Calculated properties

Crystal & Symmetry & lab value & Method & Remark & Calculated band-gap energy [eV] \\
\hline
CdIn2Cl4 & I4/mmm, no. 139 & - & HSE06 & - & 3.21 \\
BiIrSe & Pca21, no. 29 & - & HSE06 & - & 1.11 \\
IrSCl3 & P21 & - & HSE06 & - & 3.18 \\
Li2BeF4 & Fd-3m, no. 227 & - & HSE06 & - & 11.52 \\
TiSi2 & P6422, no. 181 & TiSi2 (face-centred orthorhombic, Fddd): band gap 0 eV (a metal, no gap) & r2SCAN & - & 0.00 \\
LaCo2AsN & Cmcm, no. 63 & band gap 0 eV (metallic, no gap) & r2SCAN & - & 0.00 \\
Sm30O44(O2) & C2/m, no. 12 & - & r2SCAN & 4f levels left out & 4.30 \\
CrOF & P42/mmc, no. 131 & - & HSE06 & - & 4.17 \\
Ca2Zn15Ge2 & R-3m, no. 166 & - & r2SCAN & - & 0.00 \\
LuBiTeO6 & P-31c, no. 163 & - & PBE & - & 1.95 \\
Cs2ThMoO6 & Fm-3m, no. 225 & - & HSE06 & - & 3.11 \\
Hf4OsIr3 & Im-3m, no. 229 & - & r2SCAN & - & 0.00 \\
Tl4SnSBr4 & Pm, no. 6 & - & HSE06 & - & 1.70 \\
Mg2CdZn2S5 & I-4m2 & - & r2SCANh & - & 3.44 \\
ScNb4B6 & Cmmm, no. 65 & - & r2SCAN & - & 0.00 \\
InGe2I4Cl & Fmm2 & - & r2SCAN+rVV10 & - & 1.09 \\
AsN3S12Cl4 & Cm, no. 8 & - & r2SCAN+D4 & - & 1.65 \\
RaBa2Cl6 & P-6, no. 174 & - & r2SCAN0 & - & 6.92 \\
Nb5Te4 & I4/m & - & r2SCAN & - & 0.00 \\
NaMgSb & P4/nmm, no. 129 & - & an optimally tuned hybrid with spin-orbit coupling & - & 1.68 \\
GeSbI2 & P-3m1, no. 164 & - & HSE06 with spin-orbit coupling & - & 0.55 \\
Li2Mg5Ni3O10 & P-1 & - & r2SCAN & - & 0.61 \\
BaSe2 & C2/c, no. 15 & - & GW (G₀W₀@HSE06) & - & 2.45 \\
P2O2F4 & Cc & - & r2SCAN+D4 & - & 5.81 \\